First-principles data

crystal	symmetry	case	theory	volume [Å³ per atom]	lab value
ordered Sr0.5Ca0.5NbO3	#123	-	WC	12.8	-
zinc-blende silicon carbide	-	-3% (110) biaxial strain	PBEsol+D3(BJ)	9.7	unstrained SiC (F-43m): volume = 10.35 Å³/atom (diffraction)
stannite HgCu2SiTe4	-	uniaxial strain ∥ [110]: +1.5%	PW91	28.9	-
lead zirconium titanium oxide (Pb3Zr2TiO9)	#38	-	SevenNet-0 (machine-learned potential)	14.5	-